Simulation summary

r2SCAN+rVV10 run on BiScO4 [Cmmm] finished: energy separation to the next conduction band at the CBM = 4.50 eV, minimum energy spacing between the highest and second-highest valence bands near the band edge = 0.51 eV, hole effective mass in the lightest direction = 1.41 mₑ, maximum eigenvalue of the hole effective-mass tensor = 2.15 mₑ, depth of the highest opposite-spin valence state below the valence band maximum = 0.00 eV, energy separation between the highest and second-highest valence bands at the VBM k-point = 0.60 eV
r²SCAN run on FeO7Sr3Ti [#107] finished: calculated band gap E_g = 0.00 eV
r2SCAN+rVV10 run on strontium (Sr) [#221], nonmagnetic calculation finished: average volume per atom = 57.1 Å^3/atom [measured: Sr (Fm-3m): volume = 56.32 Å³/atom (diffraction)]
r²SCAN run on AuLi12Pa3Se16 [#5] finished: ρ = 5.35 g/cm3, ΔE vs. competing phases = 49 meV/atom, E_coh per atom = 3.86 eV atom⁻¹
r2SCAN+rVV10 run on BaCl6Pb2 [#162] finished: bulk elastic modulus = 24 GPa
r²SCAN run on InAlN2 [Pmc21] finished: ρ = 5.53 g/cm3, E_coh per atom = 4.72 eV atom⁻¹
r2SCAN+rVV10 run on AgBaErSe3 [#63] finished: average volume per atom = 26.3 Å^3/atom
r2SCAN+rVV10 run on Cd5SeTe4 [#156] finished: calculated band gap E_g = 0.77 eV [measured: Cd5SeTe4 (alloy, F-43m): band gap = 1.43 eV (photoluminescence)]
r2SCAN+rVV10, against HSE06's band edges run on Au2O10Se3 [#36], vanadium substituting for selenium finished: donor ionization energy ΔE_D from the conduction band edge = 0.90 eV, acceptor ionization energy = 1.78 eV, trap depth of the deepest defect level, relative to the nearest band edge = 0.90 eV, defect luminescence band maximum = 1.33 eV, classical barrier for nonradiative carrier capture = 0.98 eV
r2SCAN+U run on cryolite-type sodium hexafluorochromate(III) finished: ρ = 3.21 g/cm3, ΔE vs. competing phases = -40 meV/atom
HSE run on Tl3NbSe4 [I-43m] finished: calculated E_g (direct) = 2.63 eV, calculated electronic band gap E_g with SOC included = 2.26 eV
DD-r2SCANH with spin-orbit coupling run on hafnium carbodiimide (Hf(CN2)2) [#60] finished: calculated band gap E_g = 4.81 eV
r2SCAN+rVV10 run on BeSb2Si [#122], (211) face (remark: may be polar) finished: specific surface energy = 1.01 J/m^2
HSE run on Ag32OsSe32Sn7 [#8] finished: calculated band gap E_g = 0.65 eV
r²SCAN run on GeLaPt [#109] finished: modulus of rigidity = 33 GPa, Young's modulus E = 90 GPa
RPBE run on AlPt15Sn4 [#123], (115) face finished: ΔE_H (RPBE) = -0.54 eV, energy of adsorption of OH (GGA-RPBE) = 0.06 eV, energy of adsorption of H minus that of OH using the Hammer–Hansen–Nørskov revised PBE (RPBE) functional = -0.60 eV
r²SCAN run on GaLu31O64 [#8] finished: ρ = 9.38 g/cm3, ΔE vs. competing phases = 41 meV/atom, E_coh per atom = 6.46 eV atom⁻¹
r2SCAN+rVV10 run on BrSeTi [#11] finished: ΔE_f = -1.39 eV atom⁻¹
r²SCAN run on BSc3Tl [#221] finished: ρ = 5.69 g/cm3, ΔE vs. competing phases = 70 meV/atom, E_coh per atom = 4.51 eV atom⁻¹, electronic DOS g(E_F) = 0.78 per eV per atom
rev-vdW-DF2 run on 1T-titanium ditelluride [#164] finished: ρ = 6.32 g/cm3, ΔE vs. competing phases = -29 meV/atom, electronic DOS g(E_F) = 0.51 per eV per atom [measured: density = 6.28 g/cm³]
RPBE run on FeMnSi [#156], (11-20) face (remark: on (11−20), O next to Mn, H to Fe and Mn) finished: dissociative adsorption barrier of gas-phase H2O (RPBE) = 0.34 eV, RPBE energy barrier for H2O dissociation from the molecularly adsorbed state = 0.61 eV, DFT-RPBE transition state energy for dissociative chemisorption of H2O = 0.34 eV, RPBE dissociative adsorption energy of H2O (adjacent fragments) = -0.32 eV
r²SCAN run on ScSiW [#189] (remark: the magnetic order is undecided) finished: magnetization M = 0.18 Bohr magnetons per atom
r²SCAN run on Eu4LaO5 [#139] finished: bulk elastic modulus = 112 GPa
r²SCAN run on SbYZr [#139] finished: average volume per atom = 25.4 Å^3/atom
HSE run on SrPt4As6 [C2/c] finished: calculated band gap E_g = 0.44 eV
r²SCAN run on CaMg2Rh [#62], (010) face finished: vacuum work function = 3.26 eV
r2SCAN+rVV10 run on AlGeTe3 [P-31m], neutral Te vacancy finished: vacancy-induced Δμ_tot = 0.00 μB
r²SCAN run on C15 PrPt2, (100) face finished: vacuum work function = 3.15 eV
r²SCAN run on Na3Ti8O16 [Pm] finished: average volume per atom = 10.7 Å^3/atom
r2SCAN+rVV10 run on Pb2Rb2Se3 [#14] finished: bulk elastic modulus = 20 GPa
r²SCAN run on MgO6Sr3Ti [#167], nonmagnetic calculation finished: ρ = 4.82 g/cm3, E_coh per atom = 5.78 eV atom⁻¹
r²SCAN run on CSb3Th5 [#193] finished: average volume per atom = 27.0 Å^3/atom